RuCoNi2Si8 in P4mm, No. 99 (-4.5% biaxial strain in the (100) plane, other dimensions held) was studied in PBEsol, where its average nearest-neighbour interatomic distance equals 2.243 angstrom, its d_min(Co–first shell) equals 2.194 angstrom and its maximum distance from Co to its first-shell neighbors equals 2.276 angstrom.
GeSSe in C2 (I212121 order) was studied in PBEsol, where its volume per atom equals 25.1 Å³/atom.
ZrSiS in P4/nmm (-1.2% biaxial strain in the (001) plane) was studied in PBE, where its volume per atom equals 16.9 Å³/atom. When unstrained ZrSiS (P4/nmm) is measured, the volume is 16.86 Å³/atom (diffraction).
Within PBE+U, Cs2Ni3ZrF12 in R-3m is found to have a net spin moment of 0.11 μB/atom.
CsTiOSe in Pmm2 was studied in SevenNet-0 (machine-learned potential), where its K0 equals 36 GPa.
Within SevenNet-l3i5 (machine-learned potential), Ge2SSe in P4/mmm is found to have a volume per atom of 21.7 Å³/atom.
Within LDA, PZT 50/50 in P4mm, No. 99 (+0.5% biaxial strain in the (001) plane) is found to have a lattice constant a of 3.987 angstrom, a cell length c of 8.237 angstrom, a density of 8.238 g cm⁻³, an average nearest-neighbour interatomic distance of 2.061 angstrom, a d_min(Zr–first shell) of 1.975 angstrom and a maximum distance from Zr to its first-shell neighbors of 2.040 angstrom.
Within r²SCAN, LaHO2 in P21/m, No. 11 (-3% biaxial strain in the (001) plane) is found to have a volume per atom of 12.9 Å³/atom.